First-principles data

Q: What does DFT (PBEsol) give for the (11-20) surface of GaAlSbAs in R3m (slab thickness = 6.3 Å)?
A: The surface energy per unit area is 0.67 J/m2.

Task: estimate the PET-OMat-S (machine-learned potential) result for the (0001) surface of alpha-quartz beryllium difluoride (slab thickness = 7.0 Å).
Answer: surface energy per unit area 0.84 J/m2

Q: What does DFT (PBEsol) give for Mn2ZnAl in P4/mmm?
A: The cell volume per atom is 12.7 A^3/atom.

Task: estimate the PET-OMat-S (machine-learned potential) result for WSiC2 in P3m1.
Answer: bulk modulus K 216 GPa

Task: estimate the r2SCAN meta-GGA result for Zr2CuSe4 in Fd-3m.
Answer: calculated electronic band gap 0.00 eV

Q: What does DFT-LDA give for Be2Cd2HgTe5 in R3m?
A: The length of lattice vector a is 4.283 Å, the length of lattice vector c is 53.50 Å, the ρ_calc is 6.340 g/cm³, the avg. NN distance rNN is 2.578 Å and the shortest interatomic contact is 2.386 Å.

Task: estimate the LAK result for a sheet of alpha-SnSe in Pnma (1 layer) (remark: doubtful).
Answer: hole effective mass (harmonic mean over directions) 0.130 m₀

Q: What does DFT-LDA give for alpha-cristobalite-like carbon dioxide?
A: The cell volume per atom is 7.3 A^3/atom.
Experimentally, CO2 (Pa-3) has a volume of 14.82 Å³/atom (150 K, diffraction).

Task: estimate the r2SCAN+D3(BJ)-ATM result for Sn substituting for P in InPS4 in I-4 (1 in 5).
Answer: energy of substitution 1.47 eV

Q: What does DFT (PBE) give for Zr4NiPd3Sn4 in P-43m?
A: The ρ_calc is 7.956 g/cm³, the avg. NN distance rNN is 2.707 Å, the length of lattice vector a is 6.334 Å, the mean separation ⟨d⟩ between nickel and its 8 closest neighbors is 2.693 Å and the mean separation ⟨d⟩ between palladium and its 8 closest neighbors is 2.760 Å.

Q: What does r2SCAN+rVV10 give for TaSi2C3 in P3m1?
A: The mean density of states in a window of roughly ±0.4 eV centred on EF is 0.189 states/eV per atom.

Task: estimate the revPBE+D3(BJ) result for the (100) surface of θ-Al2O3 in C2/m (22.9 Å film).
Answer: EA 2.35 eV
As measured, Al2O3 (phase not stated) has an electron affinity of 1.35 eV.

Task: estimate the WC result for Ni2AuBi in Fm-3m.
Answer: calculated electronic band gap 0.00 eV

Task: estimate the PBE+D3(BJ) result for a 2D form of HfSnS2Se2 in Pm (1 monolayer).
Answer: avg. NN distance rNN 2.597 Å, vertical height h between the lowest and highest atoms 3.237 Å, length of lattice vector a 3.683 Å and lattice parameter b 6.509 Å

Task: estimate the r2SCAN meta-GGA result for nitrogen on the oxygen site (site 4 of 6) in SbTiNbO6 in P-1 (dopant: N, 4.17%).
Answer: total spin magnetic moment of the cell 1 Bohr magnetons and maximum spin magnetic moment on a single atom 0.571 Bohr magnetons

Task: estimate the r2SCAN+SOC result for Br substituting for S in zinc-blende ZnS in F-43m (1 in 16) (remark: doubtful).
Answer: energy of substitution 2.39 eV